{"formula": "CuNiSn", "sg": "P4₂/mmc, no. 131", "xc": "r²SCAN", "ΔE_f [eV per atom]": -0.1}
{"formula": "MnFeNiGa", "sg": "F-43m, no. 216", "xc": "r²SCAN", "ΔE_f [eV per atom]": -0.2}
{"formula": "ZrVSb", "sg": "I4/mmm", "xc": "SevenNet-l3i5 (machine-learned potential)", "ΔE_f [eV per atom]": -0.5}
{"formula": "CsAuCdSe2", "sg": "Cmme", "xc": "PBEsol", "ΔE_f [eV per atom]": -0.7}
{"formula": "TaNi₂", "sg": "P6/mmm, no. 191", "xc": "HSE06", "ΔE_f [eV per atom]": -0.1}
{"formula": "LiScCu₄", "sg": "F-43m, no. 216", "xc": "PET-OMAD-S (machine-learned potential)", "ΔE_f [eV per atom]": -0.2}
{"formula": "B2 RhGa", "sg": "Pm-3m", "xc": "rSCAN", "ΔE_f [eV per atom]": -0.7, "expt.": "formation enthalpy -146.4 kJ/mol, or -0.7587 eV/atom (powder, high-temperature direct synthesis calorimetry)"}
{"formula": "ScIrSi", "sg": "P-62m, no. 189", "xc": "HSE06", "remark": "doubtful: it includes the strain energy of another functional's geometry", "ΔE_f [eV per atom]": -1.3}
{"formula": "Zr₄CN₃", "sg": "Pmmm, no. 47", "xc": "TM", "ΔE_f [eV per atom]": -1.7}
{"formula": "Ga2PSb", "sg": "I-42d", "xc": "BEEF-vdW", "ΔE_f [eV per atom]": -0.3}
{"formula": "SrCu₂Al", "sg": "R-3m, no. 166", "xc": "PET-MAD-S 1.6 (machine-learned potential)", "ΔE_f [eV per atom]": -0.3}
{"formula": "Sr2GaGe", "sg": "Amm2", "xc": "HSE06", "remark": "doubtful: it includes the strain energy of another functional's geometry", "ΔE_f [eV per atom]": -0.6}
{"formula": "RbYIn2F6", "sg": "R3", "xc": "PBEsol", "ΔE_f [eV per atom]": -2.8}
{"formula": "Y₂In₂Se", "sg": "R-3m, no. 166", "xc": "r²SCAN", "ΔE_f [eV per atom]": -1.1}
{"formula": "NbWVO₉", "sg": "P3m1, no. 156", "xc": "HSE06", "ΔE_f [eV per atom]": -1.9}
{"formula": "In3PAs2", "sg": "Imm2", "xc": "PBEsol", "ΔE_f [eV per atom]": -0.2}
{"formula": "Fr₄AgBr₃", "sg": "Cmmm, no. 65", "xc": "PET-MAD-S 1.6 (machine-learned potential)", "remark": "doubtful: it relaxed to a cell whose proportions differ from the given one's by over 8%", "ΔE_f [eV per atom]": -1.4}
{"formula": "W₂B", "sg": "I4/mcm, no. 140", "xc": "RPA@r²SCAN", "remark": "doubtful: it includes the strain energy of another functional's geometry", "ΔE_f [eV per atom]": -0.3, "expt.": "formation enthalpy -65.3 kJ/mol (tetragonal C16 CuAl2-type, 298 K)"}
{"formula": "V2Cu5Pd", "sg": "C222", "xc": "r²SCAN", "remark": "not the ground state", "ΔE_f [eV per atom]": 0.0}
{"formula": "SrGeTe₂", "sg": "R-3m, no. 166", "xc": "HSE06", "remark": "doubtful: it includes the strain energy of another functional's geometry", "ΔE_f [eV per atom]": -0.9}
{"formula": "LaIrCo₂", "sg": "C2/m, no. 12", "xc": "r²SCAN", "ΔE_f [eV per atom]": -0.2}
{"formula": "Mn4Al3In", "sg": "I4/mmm", "xc": "r²SCAN", "ΔE_f [eV per atom]": -0.2}
{"formula": "HfPtZn", "sg": "Cmcm, no. 63", "xc": "PBEsol", "ΔE_f [eV per atom]": -0.8}
{"formula": "V₂RhSi₂", "sg": "P4/mbm, no. 127", "xc": "OFR2", "remark": "doubtful: it includes the strain energy of another functional's geometry", "ΔE_f [eV per atom]": -0.5}